First-principles data

We ran CHGNet 0.3.0 (machine-learned potential) on orthorhombic TaNBr [Cmmm] (at 6 GPa) (remark: doubtful: it relaxed to a cell whose proportions differ from the given one's by over 8%) and found that its volume per atom is 17.4 Å³/atom. When tetragonal Ba2ScTaO6 (barium scandium tantalum oxide) [P4/mmm] is calculated with PET-OMat-S (machine-learned potential), the volume per atom is 14.4 Å³/atom. When rhombohedral intermetallic CdAl [R-3m] is calculated with PET-OMat-S (machine-learned potential), the volume per atom is 20.0 Å³/atom. When rhombohedral ZrTi3MoN5 (zirconium titanium molybdenum nitride) [R3m] is calculated with GGA-PBEsol, the volume per atom is 9.9 Å³/atom. We ran DFT-LDA on tetragonal ZnSnP2 (zinc tin phosphide) [P-4m2] and found that its volume per atom is 21.6 Å³/atom. We ran rev-vdW-DF2 on monoclinic ZrSn2S6 (zirconium tin sulfide) [C2/m] (-1.5% biaxial strain in the (001) plane) and found that its volume per atom is 22.6 Å³/atom. When cubic SnGe (tin germanide) [F-43m] is calculated with GGA-PBE, the volume per atom is 30.0 Å³/atom. We ran GGA-PBE on FeSi-type RuSi [P213] (+1.5% biaxial strain in the (110) plane) and found that its volume per atom is 13.5 Å³/atom. We ran GGA-PBE on hexagonal LiZnC12 (lithium zinc carbide) [P6/mmm] (+0.8% biaxial strain in the (11-20) plane) and found that its volume per atom is 13.7 Å³/atom. We ran MEAM (force field) on FePd [R-3m] and found that its volume per atom is 13.7 Å³/atom. When ZrWMo2N4 [P2/m] (at 3 GPa) is calculated with GGA-PBEsol, the volume per atom is 10.3 Å³/atom. We ran PBE+D3(BJ) on trigonal Zn3MgS2Se2 [P3m1] (at 8 GPa) and found that its volume per atom is 19.7 Å³/atom. When orthorhombic Hf3GeO8 [Cmmm] is calculated with MACE-MPA-0 (machine-learned potential), the volume per atom is 10.5 Å³/atom. When CsCl-type LiPd is calculated with GGA-PBEsol, the volume per atom is 12.9 Å³/atom. Experiment gives LiPd (Pm-3m) a volume of 13.19 Å³/atom (diffraction). When monoclinic VSnS4 (vanadium tin sulfide) [C2/m] (+0.8% uniaxial strain along [001]) is calculated with PBE+D3(BJ), the volume per atom is 19.5 Å³/atom. When orthorhombic GaAlAs2 (gallium aluminum arsenide) [Ima2] is calculated with PET-MAD-S 1.6 (machine-learned potential), the volume per atom is 22.9 Å³/atom. We ran MACE-MPA-0 (machine-learned potential) on cubic perovskite CaFeO3 [Pm-3m] and found that its volume per atom is 11.5 Å³/atom. When orthorhombic Pb3HfNb2O9 (lead hafnium niobium oxide) [Cmmm] is calculated with GGA-PBE, the volume per atom is 13.9 Å³/atom. We ran MACE-MPA-0+D3(BJ) (machine-learned potential) on hexagonal B2NP [P-6m2] and found that its volume per atom is 11.3 Å³/atom. When rhombohedral GeBi2Se2Te2 [R3m] is calculated with GGA-PBEsol, the volume per atom is 27.7 Å³/atom. We ran PET-OMAD-S (machine-learned potential) on wurtzite InAs [P63mc] (+2% uniaxial strain along [1-100]) and found that its volume per atom is 28.5 Å³/atom. As measured, unstrained InAs (F-43m) has a volume of 27.79 Å³/atom (diffraction). When rhombohedral ZnHg6SeTe6 [R3m] (+1% uniaxial strain along [0001]) is calculated with PET-OMAD-S (machine-learned potential), the volume per atom is 33.0 Å³/atom. When trigonal Ga2TeSe [P3m1] is calculated with DFT-LDA, the volume per atom is 26.1 Å³/atom. When K2TeOF4 [Cmcm] (at 1.5 GPa) is calculated with GGA-PBEsol, the volume per atom is 16.7 Å³/atom. When K2TeOF4 (Cmcm) at ambient pressure is measured, the volume is 17.95 Å³/atom (diffraction). When NiAuCu2Sn4 [P3m1] is calculated with GGA-PBE, the volume per atom is 19.8 Å³/atom. We ran SevenNet-0 (machine-learned potential) on cubic TaGe (tantalum germanide) [Fm-3m] and found that its volume per atom is 17.4 Å³/atom. We ran SevenNet-0 (machine-learned potential) on hexagonal SnC (tin carbide) [P6_3mc] and found that its volume per atom is 16.4 Å³/atom. When rock-salt AlAs [Fm-3m] is calculated with GFN1-xTB (tight binding), the volume per atom is 16.6 Å³/atom. In the lab, AlAs (F-43m) shows a volume of 22.67 Å³/atom (diffraction). When B20 CoSi [P213] is calculated with vdW-DF-cx, the volume per atom is 10.8 Å³/atom. When trigonal GaAl2P3 (gallium aluminum phosphide) [P3m1] is calculated with GGA-PBE, the volume per atom is 20.9 Å³/atom. We ran PBE+D3(BJ) on Mn5SbO12 [C2/m] (+1.2% biaxial strain in the (001) plane) and found that its volume per atom is 11.5 Å³/atom. We ran GFN1-xTB (tight binding) on alpha-Sn [Fd-3m] and found that its volume per atom is 34.4 Å³/atom. Measurements on it find a volume of 34.19 Å³/atom (diffraction).